First-principles data

CuScO2, doped with 10^17.5 cm⁻³ Mg, grown at 550 °C with anion share 0.8 and copper share 1 by HSE06 with PBEsol spin-orbit and vibrational shifts => acceptor depth 0.256 eV
LaB4N5 (Pmn21) by r²SCAN+rVV10 => mean atomic volume 10.8 Å³ per atom
Be2Na2O3 (P21/c) by r2SCAN => net magnetization 0.00 μ_B/atom
half-Heusler lanthanum platinum bismuthide(110) surface by r²SCAN+rVV10 => surface energy γ 1.10 J m⁻²
Si: silicon with 2 B added and 3 Si removed, in charge state −2, structure ce041b by our DFT code (PBEsol) => energy relative to the initial configuration -0.28 eV
UTl3KO5 (P2/m) by PBEsol => mean atomic volume 19.3 Å³ per atom
Ti contact to GaP(110) with 3 monolayers of interfacial ZnS by our DFT code (LDA) => electron barrier height 1.61 eV, log10 of the density of states at midgap 13.15 per eV and cm², separation work 1.39 J m⁻²
calcium silicon nitride (P212121) by PBEsol ΔSCF, scaled to measurement => estimated lowest 4f→5d absorption energy of Ce³⁺ 2.52 eV
GaSb grown at 400 °C (anion share 0.62) with Zn at a doping level of 10^18.16 cm⁻³ by VASP (PBEsol) (remark: an upper limit) => log10(compensating charge concentration [cm^-3]) 12
PaAu3Mg2O6 (P6322) by r2SCAN => formation energy from the elements -2.12 eV atom⁻¹
CdSc2S4 (Fd-3m) by HSE06 => calculated E_gap 1.97 eV; vs lab value: band gap 2.3 eV (spinel)
NbRh4 (R-3m) by PBE => net magnetization 0.00 μ_B/atom
alpha-tungsten monoboride(112) surface by r2SCAN => surface energy γ 2.43 J m⁻²
Pd5Y2Sr3 (P4/mmm) by LDA => D_calc 7.33 g/cm^3, DOS at the Fermi level 0.45 per eV per atom
PtEr(112) surface (Cmcm) by r2SCAN => electron work function 3.53 eV
PdAuGa2 (P21) by PBE => D_calc 11.22 g/cm^3, signed distance to the hull of all other phases (positive above) 62 meV per atom, crystal binding energy relative to isolated atoms 3.38 eV atom⁻¹, DOS at the Fermi level 0.35 per eV per atom
HgPt2Sc2(001) surface (P4mm) by r²SCAN+rVV10 => surface energy γ 0.61 J m⁻²
SiO5S (C2/c) by r2SCAN => mean atomic volume 10.1 Å³ per atom
W3Ta4SrAs2 (P4/mmm) by r2SCAN => calculated E_gap 0.00 eV
cesium silver antimony chloride double perovskite, H_i center by the study of a defect (r²SCAN+rVV10, against HSE06's band edges) => defect formation energy at mid-gap under the most favorable growth conditions 1.71 eV, H⁺ interstitial formation energy at the valence band edge 1.16 eV
C-terminated 3C-SiC(111) surface fully covered with H, N and SiH3 in a 1:1:1 ratio (ε = +2%) by VASP (PBE) => grafting energy E_graft -0.319 eV per site, ionization potential 5.18 eV, χ 3.94 eV
Au2Lu (I4/mmm), without spin polarization by r²SCAN+rVV10 => calculated E_gap 0.00 eV
Cu2O grown at 700 °C (anion share 1) with Mg at a doping level of 10^18 cm⁻³ by our DFT code (r²SCAN) (remark: in holes, at the solubility limit) => log₁₀(doping limit/cm⁻³) 19.39
layered perovskite NiRb2F4 by r2SCAN => D_calc 4.44 g/cm^3, signed distance to the hull of all other phases (positive above) -13 meV per atom, crystal binding energy relative to isolated atoms 4.09 eV atom⁻¹
Al3Ga2Ge3Te4 (Pmn21) by r²SCAN+rVV10 => D_calc 4.72 g/cm^3, crystal binding energy relative to isolated atoms 3.57 eV atom⁻¹, DOS at the Fermi level 0.235 per eV per atom
rutile germania(100) surface by r²SCAN+rVV10 => ionization potential (semilocal DFT) 8.65 eV, semi-local DFT electron affinity (EA) 6.08 eV
copper iodide (Pnma) by HSE06+D3 => calculated E_gap 2.54 eV; vs lab value: CuI (F-43m): band gap 2.95 eV (298 K)
Cs7Li2P2O8(100) surface (P-1) by PBE => electron work function 2.08 eV
rhodium (111) held at 285 °C by RPBE harmonic vibrations => wavenumber of the C–O stretching vibration of CO adsorbed atop 2027 cm-1
InZnIO6 (P42nm) by HSE06 => calculated E_gap 2.45 eV
TiC on 2.8 nm HfO2 and 0.6 nm SiO2, cap plane with 3 Ta, oxygen plane with 3 vacant, contact plane with 4 vacant by PBE => separation work 9.80 J m⁻²
surface with F-Si-S-Si-OH dimer units by PBE => energy cost of strain and steric crowding 0.31 eV per dimer, ionisation potential 5.49 eV